Measurements on NaMgF3 (Pnma) find a volume of 11.17 Å³/atom (125 K, diffraction). cubic NaMgF₃ was studied in r²SCAN, where its volume equals 12 Å³/atom.
Zr₃S₄ (Cmmm) (+3% biaxial strain in the (100) plane) was studied in PBE, where its volume equals 20 Å³/atom.
TlNaI₂ (P4/mmm) was studied in PET-OMat-S (machine-learned potential), where its volume equals 36 Å³/atom.
Within PBEsol, NaGaTe₂ (I4/mcm) is found to have a volume of 28 Å³/atom.
Within PBEsol, Cs2Ag4Cl4IBr (Pm) (-0.8% uniaxial strain along [001]) is found to have a volume of 31 Å³/atom.
When ScAlO3 (Pnma) is measured, the volume is 9.30 Å³/atom (diffraction). Within PBEsol, ScAlO₃ (R-3c) is found to have a volume of 9 Å³/atom.
Within RPBE, CoGe (Pnma) is found to have a volume of 14 Å³/atom.
CoCu₂Al (R-3m) was studied in EAM (force field), where its volume equals 13 Å³/atom.
Ba2ZrTiO6 (P4/mmm) (+1% biaxial strain in the (001) plane) was studied in PBE, where its volume equals 14 Å³/atom.
SiC7 (P-43m) was studied in LAK, where its volume equals 7 Å³/atom.
Within PBEsol, Cd2Zn3S3Te2 (R3m) (-1% biaxial strain in the (11-20) plane) is found to have a volume of 25 Å³/atom.
In experiments on unstrained BiFeO3 (R3c), the volume is 12.47 Å³/atom (295 K, diffraction). Within SevenNet-l3i5 (machine-learned potential), α-BiFeO₃ (+0.75% biaxial strain in the (0001) plane) is found to have a volume of 13 Å³/atom.